| Compound | Symmetry | Case | measured | Functional | Remark | Calculated energy band gap [eV] |
|---|---|---|---|---|---|---|
| ordered In$_{0.5}$GaAl$_{0.5}$O$_3$ | #15 | - | - | PBEsol+D3 | - | 2.1 |
| (1 1 0) MgScNiCu surface | #216 | film 6.6 angstroms in thickness | - | r2SCAN | - | 0.0 |
| CoIrAl$_2$O$_8$ | #71 | - | - | r2SCAN | - | 0.0 |
| (1 1 0) AcSCl surface | #216 | film 22.1 angstroms in thickness | - | HSE06 | - | 4.2 |
| LaFeF$_6$ | #225 | - | - | HSE06 | - | 5.2 |
| Cs$_2$GeI$_4$ | #139 | - | - | HSE06 | - | 1.5 |
| FeRh$_3$Al$_2$ | #123 | - | - | HSE06 | - | 0.0 |
| (10$\bar{1}$0) iridium(III) fluoride surface | #167 | film 4.3 angstroms in thickness | - | HSEsol | - | 0.0 |
| (0 1 0) Ag$_2$AsS$_3$ surface | #44 | film 22.8 angstroms in thickness | - | HSE06 | - | 0.0 |
| (1 0 0) Ir$_3$Pt surface | #139 | film 3.8 angstroms in thickness | - | r2SCAN | - | 0.0 |
| (1 0 1) CoPd$_4$Al$_5$ surface | #123 | film 8.7 angstroms in thickness | - | HSE12s | - | 0.0 |
| (1 1 0) TlCuHfS$_3$ surface | #63 | film 7.1 angstroms in thickness | - | HSE06 | - | 2.4 |
| (11$\bar{2}$0) Mg$_5$Zn surface | #187 | film 9.4 angstroms in thickness | - | HSE06 | - | 0.0 |
| (1 0 0) Hf$_2$Ga$_2$Al surface | #43 | film 11.6 angstroms in thickness | - | HSE06 | - | 0.0 |
| (1 1 0) Ti$_3$Sn surface | #63 | film 5.0 angstroms in thickness | - | HSE06 | - | 0.0 |
| Ti$_2$V$_2$C$_3$N | #166 | - | - | PBEsol+DMFT | - | 0.0 |
| ordered Sr$_{0.5}$Ca$_{2.5}$Sn$_5$ | #38 | - | - | LDA | - | 0.0 |
| Sb6STe8 | Cm | - | - | HSE06+D3 | - | 0.6 |
| (1 0 0) Ta$_4$N$_5$ surface | #87 | film 6.8 angstroms in thickness | - | HSE06 | - | 0.0 |
| (0 0 1) SrNi$_4$P$_2$ surface | #136 | film 5.2 angstroms in thickness | - | HSE06 | - | 0.0 |
| (1 0 0) Au$_2$Cu$_2$Sn surface | #127 | film 6.9 angstroms in thickness | - | SG4 | - | 0.0 |
| FrSnTe$_3$ | #2 | - | - | HSEsol | - | 1.5 |
| (10$\bar{1}$0) 2H delafossite silver aluminium oxide surface | - | film 10.0 angstroms in thickness | bulk AgAlO2 (Pna21): band gap 2.83 eV | HISS | - | 3.2 |
| MnPdS2 | R-3m | (11-20) surface, 7.8 Å film | - | HSE06 | - | 0.0 |
| Ba$_2$AgO$_2$F | #166 | - | - | GW (G0W0@r2SCAN) | - | 4.2 |
| (10$\bar{1}$0) NiIn$_6$Bi$_2$ surface | #189 | film 13.8 angstroms in thickness | - | LDA | - | 0.0 |
| (0 1 0) MgLa$_2$Pt$_2$Al$_3$ surface | #8 | film 10.8 angstroms in thickness | - | MS0 | - | 0.0 |
| (11$\bar{2}$0) RuRhCoAl surface | #156 | film 6.8 angstroms in thickness | - | HISS | - | 0.0 |
| SrAc$_2$S$_2$H$_4$ | #139 | - | - | HSE06 | - | 2.2 |
| (1 0 0) Co$_2$PtNi surface | #139 | film 3.6 angstroms in thickness | - | HSE06 | - | 0.0 |
| CuAsSe2 | Pna21 | (100) surface, 3.8 Å film | - | PBEsol | - | 0.6 |
| La2NSeF | C2/m | (110) surface, 3.8 Å film | - | HISS | doubtful: the cells may differ in a second way, such as a distortion that only some of them made, so their differences needn't come from the stated change | 2.7 |